PBEsol predicts that Mn2Ni5Pt [P4/mmm, No. 123] has a total magnetic moment per atom of 1.18 μB/atom.
vdW-DF-cx gives a nanosheet of S3SeW2 (+2% uniaxial strain along a shortest lattice vector) (remark: doubtful) an E_vac − E_VBM of 5.47 eV.
PBEsol gives CNTh [C2/m, No. 12] (-1% biaxial strain in the (100) plane) a lowest q = 0 optical phonon frequency ν_opt (minus sign if imaginary) of 93.08 cm-1, an average high-frequency dielectric constant of 7.595 and a mean long-wavelength refractive index of 2.756.
PBEsol predicts that H2LiNa [P4/mmm, No. 123] (+2% biaxial strain in the (001) plane) has a calculated energy band gap of 3.42 eV.
r2SCAN predicts that O6Sn2TiZr [Pmm2, No. 25] (+3% uniaxial strain along [010], other dimensions held) (remark: doubtful) has a me* of 0.55 m_0.
MACE-MPA-0 (machine-learned potential) predicts that rutile (titania) (+4.5% uniaxial strain along [110]) has a mean atomic volume of 11.1 Å³ per atom. When unstrained TiO2 (P42/mnm) is measured, the volume is 10.38 Å³/atom (diffraction).
WC gives Co3GeHf3Si2 [P-62m, No. 189] (remark: doubtful: it includes the strain energy of another functional's geometry) a formation energy per atom of -0.77 eV atom⁻¹.
PET-OMat-S (machine-learned potential) predicts that Ca3Ag3P2As [P-6] has an incompressibility of 64 GPa.
PW91 predicts that CdLi3 [Fm-3m, No. 225] has an incompressibility of 23 GPa.
PBEsol gives cubic perovskite YAlO3 [Pm-3m] a mean atomic volume of 9.9 Å³ per atom. When YAlO3 (P63/mmc) is measured, the volume is 12.34 Å³/atom (diffraction).
HSE06@PBE gives O2SnZn [P4mm, No. 99] (at 6 GPa) a calculated direct band gap of 1.912 eV.
WC gives Cu2GaO8Sc3 [R-3m, No. 166] a total magnetic moment per atom of 0.13 μB/atom.
PBE predicts that Li2S7SrTa2 [I4/mmm, No. 139] (at 4 GPa) has a lattice constant a of 4.846 Å, a unit-cell parameter c of 19.51 Å, a density of 4.985 g cm⁻³, an avg. NN distance rNN of 2.462 Å, a min. Sr–1NN distance of 3.292 Å and a maximum first-shell Sr–neighbour separation r_max of 3.427 Å.
SevenNet-l3i5 (machine-learned potential) predicts that Mn2HfTiO6 [R3] has an incompressibility of 151 GPa.
PBEsol gives N3NbTi2 [P-3m1, No. 164] (+2.4% biaxial strain in the (0001) plane) a density of states within about 0.2 eV of the Fermi energy of 0.481 states/eV per atom.
PBEsol predicts that CdMgTe2 [P3m1, No. 156] (+1.5% biaxial strain in the (0001) plane, other dimensions held) (remark: doubtful) has an average high-frequency dielectric constant of 6.987.
PBEsol gives Ge3N8SiSn2 [Cm, No. 8] (+1.5% biaxial strain in the (001) plane) a mean atomic volume of 11.0 Å³ per atom.
PBEsol gives GeSi13 [R3m] (remark: doubtful: it includes the strain energy of another functional's geometry) a formation energy per atom of 0.01 eV atom⁻¹.
PBE+D3(BJ) gives AsO4P [Pnma, No. 62] a mean atomic volume of 12.9 Å³ per atom. Measurements on it find a volume of 12.71 Å³/atom (diffraction).
HSE06 predicts that HfSSe3Zr [P3m1, No. 156] (+0.75% biaxial strain in the (0001) plane) has a calculated direct band gap of 1.731 eV.
r2SCAN gives O10Ta3V [Pm, No. 6] (-3% biaxial strain in the (001) plane) a direction-averaged hole mass mh (harmonic mean) of 2.119 m_0, a strain-induced change in total energy of 28.66 meV/atom and a mean in-plane normal stress in the tension-positive convention of -11.85 GPa.
PBE+D3(BJ) gives MgO2Sn [P4mm, No. 99] a me* of 0.51 m_0.
r2SCAN predicts that AlCr2O6V [R3, No. 146] (remark: not the ground state) has a maximum spin magnetic moment on a single atom of 2.475 μB.
PET-OMat-S (machine-learned potential) predicts that As3Ca2In3 [P4mm, No. 99] (remark: without LO-TO splitting) has a maximum zone-center phonon frequency (no LO-TO splitting) of 192 cm-1.